Simulation summary

Crystal & Symmetry & Case & Theory & V/N [Å³ per atom] & observed \\
\hline
LaScIn2O6 & R-3 & - & hybrid DFT (HSE06) & 15 & - \\
BaCa3Se4 & P4/mmm & at 8 GPa & DFT-PBEsol & 25 & - \\
TaW2Nb2 & I4/mmm, No. 139 & - & DFT (r2SCAN) & 17 & - \\
ordered AgIn0.5Ga0.5Te2 & I-4, No. 82 & pressurized to 4 GPa & hybrid DFT (HSE06) & 30 & - \\
AlGaB2Sb3As & Pm & - & DFT (r2SCAN) & 22 & - \\
ordered MgSb0.25As1.75 & P1, No. 1 & - & MS2 & 28 & - \\
Hf2GeN & P63/mmc, No. 194 & under biaxial strain of -1.2% in the (0001) plane & rev-vdW-DF2 & 15 & - \\
InGaBP3 & P3m1 & -1% uniaxial strain along [0001] & DFT-PBEsol & 19 & - \\
ordered Cd0.5Zn0.5GeSb0.5P1.5 & P1, No. 1 & pressurized to 8 GPa & SevenNet-l3i5 (machine-learned potential) & 21 & - \\
V3CuN & Pm-3m & - & hybrid DFT (HSE06) & 11 & - \\
wurtzite GaAs & - & under biaxial strain of +3% in the (11-20) plane & DFT (LDA) & 23 & unstrained GaAs (F-43m): volume 22.59 Å³/atom (diffraction) \\
MoZn6 & Fm-3m, No. 225 & - & DFT-PBEsol & 16 & - \\